Simulation summary

formula & symmetry & case & functional & remark & result & measured \\
\hline
Pt$_5$InP & P4/mmm & - & GGA-PBEsol & - & electron–phonon coupling constant times mean square phonon energy 44 meV²; ω$_{ln}$ 11.5 meV & - \\
La$_2$CBr$_2$ & P$\bar{3}$m1 & - & r²SCAN+rVV10 & - & computed band gap 0.6 eV & - \\
corundum-type Mg$_4$Nb$_2$O$_9$ & - & - & HSE & - & ε$_∞$ 3.63; lowest optical phonon frequency at Γ 89 1/cm; highest optical phonon frequency for q → 0 including the nonanalytic term 825 1/cm & - \\
Li$_4$CrO$_5$ & C2/c & - & r²SCAN & - & heat of formation -2.1 eV per atom & - \\
TiSe$_3$ & Pmmn & temperature: 600, doping: 21 & a constant relaxation time in r²SCAN with spin-orbit coupling & - & Seebeck coefficient at 600 K and an electron concentration of 10²¹ cm⁻³ in the constant relaxation time approximation -140 uV/K; Seebeck coefficient at 600 K and a hole concentration of 10²¹ cm⁻³ in the constant relaxation time approximation 79 uV/K & - \\
ScMoC$_2$ & Cmcm & - & r²SCAN, from the Fermi surface & - & average plasma frequency ω$_p$ 2.25 eV & - \\
Pt$_5$Zn$_3$ & Cmmm & - & r²SCAN & - & volume per atom 15 A^3/atom & - \\
LaRhIn$_5$ & P4/mmm & - & r²SCAN & - & r2SCAN plasma frequency 4.74 eV; line resistivity at 8 nm linewidth and 300 K (square cross-section, r2SCAN) 28.2 micro-ohm cm; electrical resistivity due to phonon scattering at 77 K, calculated with Ziman's formula and the r2SCAN functional 2.70 micro-ohm cm; phonon-limited temperature coefficient of resistivity α (r2SCAN, 300 K) 0.35 % per K; Drude momentum relaxation time at T = 300 K calculated with r²SCAN 15.9 fs; electrical resistivity anisotropy ratio (max/min) 1.51 & - \\
Sr$_2$AgPI$_2$ & P6$_3$/mmc & - & r²SCAN & - & density 4.59 g cm⁻³; decomposition energy ΔE$_d$ (compound minus competing phases) 30 meV/atom; cohesive energy 3.46 eV per atom & - \\
KSn2 & P-3m1 & - & r²SCAN & - & computed band gap 0.0 eV & - \\
K$_4$AgCl$_5$ & I4 & - & r²SCAN+rVV10 & - & highest piezoelectric coupling k² for thickness-longitudinal vibration 4.8 %; maximum longitudinal piezoelectric coefficient d$_{33}$ 7.7 pC/N; piezoelectric coefficient e$_{33}$ along the direction of its maximum 0.36 C/m²; piezoelectric voltage coefficient g$_{33}$ along the direction of its maximum 135.6 mV m/N; d$_h$ 7.2 pC/N; largest shear piezoelectric strain constant 7.4 pC/N & - \\
YAlSi & Cmcm & - & r²SCAN & - & volume per atom 20 A^3/atom & volume 19.57 Å³/atom (diffraction) \\
Zn$_2$SeS$_3$ & P2$_1$ & - & r²SCAN & - & volume per atom 18 A^3/atom & - \\
LuAcS$_3$ & Pnma & - & r²SCAN & - & density 6.90 g cm⁻³; cohesive energy 5.79 eV per atom & - \\
Pb(HCO$_2$)$_2$ & P2$_1$/c & - & r²SCAN & without LO-TO splitting & highest optical phonon frequency at Γ 2992 1/cm & - \\
Tl$_2$HfCl$_6$ & Fm$\bar{3}$m & - & r²SCAN, of the electrons alone, at long wavelengths & - & birefringence 0.000; refractive index 1.940 & - \\